[PBEsol] Re1 S1 Se1, atomically thin sheet: density of states within about 0.2 eV of the Fermi energy = 0.576 states/eV per atom, average in-plane Young's modulus Y_2D = 114.4 N/m
[RPBE] omega-Ti: density of states within about 0.2 eV of the Fermi energy = 0.939 states/eV per atom, mean magnitude of the group velocity on the Fermi surface = 2.140 10⁵ m/s
[LDA (VWN)] C1 Se1 Si2 Te5 in P3m1, #156, P = 4 GPa (remark: doubtful: the cell's symmetry or starting geometry may have kept it from a lower structure): density of states within about 0.2 eV of the Fermi energy = 0.535 states/eV per atom
[PBEsol] C4 Hf3 P1 Y2 in R3m, #160, in the Sc2Hf3C4P lattice: density of states within about 0.2 eV of the Fermi energy = 0.281 states/eV per atom
[PBEsol] Cd1 Fe1 O1 S1 in R3m, #160, -1.5% strain along the [0001] axis, no transverse cell relaxation (remark: doubtful: the average over energy may be far from the value at the Fermi level itself, and can even change the other way): density of states within about 0.2 eV of the Fermi energy = 0.699 states/eV per atom
[vdW-DF-C09] Ni1 Pt1 in R-3m, #166: density of states within about 0.2 eV of the Fermi energy = 1.569 states/eV per atom, mean magnitude of the group velocity on the Fermi surface = 3.184 10⁵ m/s, spin polarisation in the vicinity of the Fermi level = -62.22 %, maximum site-projected spin moment = 0.720 μB [measured: Ni0.5Pt0.5 (alloy, Fm-3m): ordered moment = 0.28 μB (for Ni, magnetic diffuse neutron scattering)]
[PBEsol] Co1 Pt2 Ru1 Si4 in Pm, #6: density of states within about 0.2 eV of the Fermi energy = 0.287 states/eV per atom, spin polarisation in the vicinity of the Fermi level = 5.45 %, maximum site-projected spin moment = 0.098 μB
[PBE] Nb1 S5 Ta1 in Amm2, #38, P = 1.5 GPa: density of states within about 0.2 eV of the Fermi energy = 0.570 states/eV per atom
[PBE] Ni1 Si2 in Fm-3m, #225: density of states within about 0.2 eV of the Fermi energy = 0.304 states/eV per atom, mean magnitude of the group velocity on the Fermi surface = 6.867 10⁵ m/s, orientationally averaged unscreened plasma frequency = 5.706 eV, ρ_0λ averaged over transport directions = 12.36 10⁻¹⁶ Ω m² [measured: plasma energy = 4.6 eV (Drude fit to optical constants)]
[MS2] Ir1 O4 Sr2 in I4/mmm, #139: density of states within about 0.2 eV of the Fermi energy = 0.534 states/eV per atom
[PBEsol] W in Im-3m, #229, (001) biaxial strain, ε = +1%: density of states within about 0.2 eV of the Fermi energy = 0.458 states/eV per atom, mean magnitude of the group velocity on the Fermi surface = 8.051 10⁵ m/s, average in-plane stress (tensile positive) = 5.377 GPa
[PBE] Cs1 Ta1 Te3 in P63/mmc, #194: density of states within about 0.2 eV of the Fermi energy = 0.375 states/eV per atom
[PBEsol] CaAgCoAs2 in I-4m2, -0.75% biaxial strain in the (110) plane (remark: not the ground state): density of states within about 0.2 eV of the Fermi energy = 0.720 states/eV per atom, spin polarisation in the vicinity of the Fermi level = -47.73 %, maximum site-projected spin moment = 0.782 μB, strain energy per atom = 0.435 meV atom⁻¹, average in-plane stress (tensile positive) = -0.596 GPa
[WC] Cd1 Pb1 S2 in P4/mmm, #123: density of states within about 0.2 eV of the Fermi energy = 0.133 states/eV per atom
[PBE] Mn4 Ni5 Pt1 in P4/mmm, #123: density of states within about 0.2 eV of the Fermi energy = 0.845 states/eV per atom, spin polarisation in the vicinity of the Fermi level = -6.07 %, maximum site-projected spin moment = 3.531 μB
[LAK] Rb2Sn2O5 in P4/mmm, +1.2% uniaxial strain along [100]: density of states within about 0.2 eV of the Fermi energy = 0.049 states/eV per atom
[rev-vdW-DF2] Nb1 O2 S2 Ta1 in Cm, #8, (100) biaxial strain, ε = +0.8%: density of states within about 0.2 eV of the Fermi energy = 0.434 states/eV per atom
[RPBE] Ga1 Mo3 Sn1 Zr3 in R3, #146, P = 9 GPa: density of states within about 0.2 eV of the Fermi energy = 1.055 states/eV per atom
[PBE] HfZr2Nb2N5 in R3m, at 4 GPa: density of states within about 0.2 eV of the Fermi energy = 0.356 states/eV per atom
[PBE] Ba2 Ir1 La1 O6 in R-3, #148, (0001) biaxial strain, ε = -1.2%: density of states within about 0.2 eV of the Fermi energy = 0.359 states/eV per atom, spin polarisation in the vicinity of the Fermi level = -96.15 %, maximum site-projected spin moment = 0.865 μB, strain energy per atom = 2.166 meV atom⁻¹, average in-plane stress (tensile positive) = -1.691 GPa
[PBEsol] PtPd2NiGe4 in Pm, -4.5% biaxial strain in the (001) plane: density of states within about 0.2 eV of the Fermi energy = 0.361 states/eV per atom, strain energy per atom = 44.21 meV atom⁻¹, average in-plane stress (tensile positive) = -10.43 GPa
[GFN1-xTB (tight binding)] NbMo2S3Se3 in P3m1, +2.25% biaxial strain in the (0001) plane, other dimensions held (remark: doubtful: it relaxed to a cell whose proportions differ from the given one's by over 8%): density of states within about 0.2 eV of the Fermi energy = 0.581 states/eV per atom, strain energy per atom = 9.091 meV atom⁻¹, average in-plane stress (tensile positive) = 3.395 GPa
[WC] PtNi3GeSi3 in Pm: density of states within about 0.2 eV of the Fermi energy = 0.300 states/eV per atom
[PBE] Ba1 O6 Sr1 V2 in P-6m2, #187: density of states within about 0.2 eV of the Fermi energy = 0.481 states/eV per atom, spin polarisation in the vicinity of the Fermi level = 80.71 %, maximum site-projected spin moment = 0.233 μB